Simulation summary

We ran revPBE on the vanadium titanium oxide VTiO₄ [Cmmm, orthorhombic] and found that its net moment is 0.17 μB/atom.

We ran DFT (PBEsol) on Ag₂CoAl intermetallic [P3m1, trigonal] (remark: doubtful) and found that its net moment is 0.27 μB/atom.

We ran DFT (PBE) on PdFe intermetallic [Pm-3m, cubic] (remark: not the ground state) and found that its net moment is 1.70 μB/atom. In the lab, Fe0.5Pd0.5 (alloy, Fm-3m) shows a saturation moment per atom of 1.604 μB.

We ran DFT (PBEsol) on Fe₂AsSb [Amm2, orthorhombic] (biaxial ε∥ = +1%, (001) plane) and found that its net moment is 0.53 μB/atom.

We ran DFT (PBE) on the mercury manganese telluride HgMnTe₂ [P-4m2, tetragonal] (biaxial ε∥ = +0.75%, (001) plane) and found that its net moment is 0.00 μB/atom.

When the copper iron selenide CuFeSe₂ [P-42m, tetragonal] is calculated with DFT (PBEsol) (remark: not the ground state), the net moment is 0.64 μB/atom.

We ran DFT (PBE) on Nb₃VSe₄Te₄ [P3m1, trigonal] (biaxial ε∥ = +1%, (10-10) plane) and found that its net moment is 0.07 μB/atom.

When CdCrO3 [Pnma] is calculated with PBE+U, the net moment is 0.40 μB/atom.